Simulation summary

Bi$_2$Ag$_4$O$_5$ [Pnna], temperature: 300 by Boltzmann equation in r²SCAN+rVV10 -> mean lattice thermal conductivity at 300 K by the Boltzmann equation in r2SCAN 0.98 W/(m K), lattice thermal conductivity in its worst direction at 300 K by the Boltzmann equation in r2SCAN 0.84 W/(m K), ratio of the best direction's lattice thermal conductivity to the worst's at 300 K by the Boltzmann equation in r2SCAN 1.43, mean width of the phonons, as a share of their frequency, in r2SCAN with dispersion forces at 300 K 5.6 %, share of the lattice thermal conductivity that is tunnelling between modes in r2SCAN with dispersion forces at 300 K 41 %
Sr$_4$Ge$_3$O$_{10}$ [I4/mmm], temperature: 300 by Boltzmann equation in r²SCAN -> mean lattice thermal conductivity at 300 K by the Boltzmann equation in r2SCAN 7.16 W/(m K), lattice thermal conductivity in r2SCAN at 300 K in the worst direction 4.70 W/(m K), ratio of the best direction's lattice thermal conductivity to the worst's at 300 K by the Boltzmann equation in r2SCAN 1.80, mean width of the phonons, as a share of their frequency, at 300 K by the Boltzmann equation in r2SCAN 2.63 %, share of the lattice thermal conductivity that is tunnelling between modes at 300 K by the Boltzmann equation in r2SCAN 10.64 %
SnPbS$_2$ [P2$_1$/c], temperature: 300 by Boltzmann equation in r²SCAN+rVV10 -> mean lattice thermal conductivity at 300 K by the Boltzmann equation in r2SCAN 1.32 W/(m K), lattice thermal conductivity in its worst direction at 300 K by the Boltzmann equation in r2SCAN 0.89 W/(m K), ratio of the best direction's lattice thermal conductivity to the worst's at 300 K by the Boltzmann equation in r2SCAN 1.81, mean width of the phonons, as a share of their frequency, at 300 K by the Boltzmann equation in r2SCAN 3.18 %, share of the lattice thermal conductivity that is tunnelling between modes at 300 K by the Boltzmann equation in r2SCAN 13.73 %; vs observed: SnPbS2 (alloy, Pnma): thermal conductivity = 0.4 W/(m K) (95% dense, 295 K, laser flash)
P$_2$S$_3$ [P2$_1$/c], temperature: 300 by Boltzmann equation in r²SCAN+rVV10 -> mean lattice thermal conductivity at 300 K by the Boltzmann equation in r2SCAN 4.83 W/(m K), lattice thermal conductivity in its worst direction at 300 K by the Boltzmann equation in r2SCAN 1.00 W/(m K), ratio of the lattice thermal conductivity in r2SCAN with dispersion forces at 300 K in the best direction to that in the worst 9.6, mean width of the phonons, as a share of their frequency, in r2SCAN with dispersion forces at 300 K 1.0 %, share of the lattice thermal conductivity that is tunnelling between modes at 300 K by the Boltzmann equation in r2SCAN 3.00 %
SnIn$_2$ZnN$_4$ [Pmn2$_1$], temperature: 300, grain: 20 by Boltzmann equation in r²SCAN+rVV10 -> mean lattice thermal conductivity at 300 K by the Boltzmann equation in r2SCAN 47.34 W/(m K), lattice thermal conductivity in its worst direction at 300 K by the Boltzmann equation in r2SCAN 46.15 W/(m K), ratio of the best direction's lattice thermal conductivity to the worst's at 300 K by the Boltzmann equation in r2SCAN 1.07, mean width of the phonons, as a share of their frequency, at 300 K by the Boltzmann equation in r2SCAN 0.36 %, share of the lattice thermal conductivity that is tunnelling between modes at 300 K by the Boltzmann equation in r2SCAN 0.28 %, mean lattice thermal conductivity in r2SCAN with dispersion forces at 300 K in grains of 20 nm 7.6 W/(m K)
Hf$_2$Ba$_2$Ge$_3$O$_{12}$ [P2$_1$2$_1$2$_1$], temperature: 300 by Boltzmann equation in r²SCAN -> mean lattice thermal conductivity at 300 K by the Boltzmann equation in r2SCAN 0.97 W/(m K), lattice thermal conductivity in its worst direction at 300 K by the Boltzmann equation in r2SCAN 0.96 W/(m K), ratio of the best direction's lattice thermal conductivity to the worst's at 300 K by the Boltzmann equation in r2SCAN 1.02, mean width of the phonons, as a share of their frequency, in r2SCAN at 300 K 3.5 %, share of the lattice thermal conductivity that is tunnelling between modes at 300 K by the Boltzmann equation in r2SCAN 55.20 %
ZnMg$_4$SeS$_4$ [R3m], temperature: 300, grain: 20 by Boltzmann equation in r²SCAN -> mean lattice thermal conductivity at 300 K by the Boltzmann equation in r2SCAN 15.85 W/(m K), lattice thermal conductivity in its worst direction at 300 K by the Boltzmann equation in r2SCAN 7.05 W/(m K), ratio of the best direction's lattice thermal conductivity to the worst's at 300 K by the Boltzmann equation in r2SCAN 2.87, mean width of the phonons, as a share of their frequency, at 300 K by the Boltzmann equation in r2SCAN 0.76 %, share of the lattice thermal conductivity that is tunnelling between modes at 300 K by the Boltzmann equation in r2SCAN 1.04 %, mean lattice thermal conductivity in r2SCAN at 300 K in grains of 20 nm 5.1 W/(m K)
HgTe$_6$ [C2], temperature: 300 by Boltzmann equation in r²SCAN+rVV10 -> mean lattice thermal conductivity at 300 K by the Boltzmann equation in r2SCAN 0.77 W/(m K), lattice thermal conductivity in its worst direction at 300 K by the Boltzmann equation in r2SCAN 0.58 W/(m K), ratio of the best direction's lattice thermal conductivity to the worst's at 300 K by the Boltzmann equation in r2SCAN 1.73, mean width of the phonons, as a share of their frequency, at 300 K by the Boltzmann equation in r2SCAN 3.12 %, share of the lattice thermal conductivity that is tunnelling between modes at 300 K by the Boltzmann equation in r2SCAN 9.66 %
Cr$_3$Fe$_2$O$_{12}$ [P2$_1$/c], temperature: 300 by Boltzmann equation in r²SCAN (remark: without scattering by spins) -> mean lattice thermal conductivity at 300 K by the Boltzmann equation in r2SCAN 1.11 W/(m K), lattice thermal conductivity in its worst direction at 300 K by the Boltzmann equation in r2SCAN 1.01 W/(m K), ratio of the best direction's lattice thermal conductivity to the worst's at 300 K by the Boltzmann equation in r2SCAN 1.16
Ga2Al4O9 [P-3c1], temperature: 300 by Boltzmann equation in r²SCAN -> mean lattice thermal conductivity at 300 K by the Boltzmann equation in r2SCAN 15.65 W/(m K), lattice thermal conductivity in r2SCAN at 300 K in the worst direction 14.6 W/(m K), ratio of the best direction's lattice thermal conductivity to the worst's at 300 K by the Boltzmann equation in r2SCAN 1.22, mean width of the phonons, as a share of their frequency, at 300 K by the Boltzmann equation in r2SCAN 1.10 %, share of the lattice thermal conductivity that is tunnelling between modes at 300 K by the Boltzmann equation in r2SCAN 5.00 %
CdSb$_2$O$_4$ [P4$_2$/mbc], temperature: 300 by Boltzmann equation in r²SCAN -> mean lattice thermal conductivity at 300 K by the Boltzmann equation in r2SCAN 2.02 W/(m K), lattice thermal conductivity in its worst direction at 300 K by the Boltzmann equation in r2SCAN 1.71 W/(m K), ratio of the best direction's lattice thermal conductivity to the worst's at 300 K by the Boltzmann equation in r2SCAN 1.55, mean width of the phonons, as a share of their frequency, at 300 K by the Boltzmann equation in r2SCAN 3.01 %, share of the lattice thermal conductivity that is tunnelling between modes at 300 K by the Boltzmann equation in r2SCAN 15.32 %
ZnSi$_2$Se [R3m], temperature: 300, grain: 20 by Boltzmann equation in r²SCAN -> mean lattice thermal conductivity at 300 K by the Boltzmann equation in r2SCAN 22.59 W/(m K), lattice thermal conductivity in its worst direction at 300 K by the Boltzmann equation in r2SCAN 17.83 W/(m K), ratio of the best direction's lattice thermal conductivity to the worst's at 300 K by the Boltzmann equation in r2SCAN 1.40, mean width of the phonons, as a share of their frequency, at 300 K by the Boltzmann equation in r2SCAN 0.68 %, share of the lattice thermal conductivity that is tunnelling between modes at 300 K by the Boltzmann equation in r2SCAN 0.29 %, mean lattice thermal conductivity in r2SCAN at 300 K in grains of 20 nm 5.9 W/(m K)